Relaxed structures from a DFT study of GaP (F-43m) with Al on 3.12% of the Ga sites (7.7×10²⁰ cm⁻³); periodic array of neutral dopants, at the undoped r2SCAN lattice

They can include metastable forms, forms that only their symmetry keeps from distorting, and reference structures, such as a clean host or a free molecule. Many lattices were held, and may come from another functional.

A doped cell (1 Al, 31 Ga and 32 P atoms), relaxed in r2SCAN on the undoped crystal's lattice:
64
Lattice="10.904 0 0 0 10.904 0 0 0 10.904" pbc="T T T"
Al 0 0.002 0.002
Ga 5.453 0.001 0
Ga 2.728 2.728 0.005
Ga 8.177 2.73 0
Ga 0.002 5.454 0.002
Ga 5.453 5.453 0.002
Ga 2.729 8.179 0.001
Ga 8.178 8.178 0.004
P 1.361 1.366 1.366
P 6.815 1.366 1.363
P 4.09 4.092 1.366
P 9.54 4.093 1.365
P 1.364 6.818 1.365
P 6.814 6.817 1.365
P 4.089 9.545 1.364
P 9.541 9.543 1.365
Ga 2.726 0.004 2.729
Ga 8.175 0.002 2.727
Ga 5.454 2.728 2.727
Ga 10.901 2.73 2.73
Ga 2.726 5.455 2.727
Ga 8.178 5.455 2.728
Ga 0 8.18 2.729
Ga 5.451 8.181 2.726
P 4.091 1.365 4.091
P 9.539 1.364 4.092
P 1.363 4.092 4.091
P 6.817 4.09 4.091
P 4.09 6.817 4.091
P 9.542 6.817 4.091
P 1.365 9.542 4.092
P 6.815 9.542 4.09
Ga 0.001 0.002 5.454
Ga 5.453 0.001 5.452
Ga 2.727 2.728 5.453
Ga 8.178 2.727 5.456
Ga 0.002 5.455 5.454
Ga 5.455 5.454 5.453
Ga 2.728 8.179 5.455
Ga 8.18 8.181 5.453
P 1.365 1.365 6.816
P 6.815 1.363 6.817
P 4.091 4.09 6.815
P 9.543 4.092 6.816
P 1.366 6.815 6.817
P 6.818 6.817 6.816
P 4.092 9.542 6.816
P 9.544 9.542 6.817
Ga 2.729 0.001 8.177
Ga 8.179 0.002 8.179
Ga 0.001 2.73 8.179
Ga 5.453 2.726 8.179
Ga 2.73 5.452 8.18
Ga 8.181 5.454 8.179
Ga 0.005 8.179 8.18
Ga 5.454 8.179 8.18
P 4.089 1.365 9.542
P 9.543 1.366 9.543
P 1.365 4.091 9.543
P 6.816 4.092 9.541
P 4.092 6.816 9.544
P 9.544 6.817 9.543
P 1.365 9.544 9.543
P 6.817 9.542 9.543
